First-principles data

Crystal, Space group, System, Functional, Remark, Result, experiment
cubic osmium(IV) sulfide (OsS₂), Pa3̄, at the lattice parameters of FeS₂, PBE, -, B_0 367 GPa, -
A15 AuTi₃, -, -, PBEsol, -, lowest zone-center optical phonon frequency (negative if imaginary) 107.5 1/cm, -
hexagonal gallium niobium carbide GaNbC₂, P6₃mc, -, PBE, -, "calculated direct gap E_g,dir 0.643 eV", -
trigonal ZrSiC₂, P3m1, -1% biaxial strain parallel to (0001), PBEsol, -, atomic volume 13 Å^3/atom, -
ZrMn4Al8, I4/mmm, -, r2SCAN, doubtful: it includes the strain energy of another functional's geometry, ΔH_f -0.3 eV/atom, -
hexagonal barium aluminum germanide BaAlGe, P6̄m2, +2.25% biaxial strain parallel to (0001), r2SCAN, -, density of electronic states g(E) within roughly 0.2 eV on either side of the Fermi level 0.490 states/eV per atom; avg. Fermi velocity v_F 4.953 10⁵ m/s; E_strained − E_unstrained 10.15 meV per atom; mean in-plane stress σ_∥ (positive = tensile) 2.517 GPa, -
hexagonal WSnS₂Se₂, P6̄m2, -, rev-vdW-DF2, -, atomic volume 22 Å^3/atom, -
trigonal Ga₄TeSe₂S, P3m1, -, LDA, -, ΔH_f -0.5 eV/atom, -
Y6InC2Pb, P4/mmm, -, r2SCAN, -, DOS at the Fermi level 0.307 states/eV per atom, -
monoclinic Ge₂Bi₂Te₅, Cm, -, r²SCAN+rVV10, doubtful: it includes the strain energy of another functional's geometry, ΔH_f -0.1 eV/atom, "Ge2Bi2Te5 (P-3m1): formation enthalpy -210 kJ/mol (powder, 298 K, EMF of concentration cells)"
hexagonal niobium molybdenum nitride Nb₅MoN₆, P6̄m2, -, MACE-MPA-0 (machine-learned potential), -, lowest zone-center optical phonon frequency (negative if imaginary) 78.20 1/cm, -
tetragonal Ga₆P₅As, P4̄m2, uniaxial [100] strain of +1%, GLLB-SC, -, CBM effective mass 0.32 m_e, -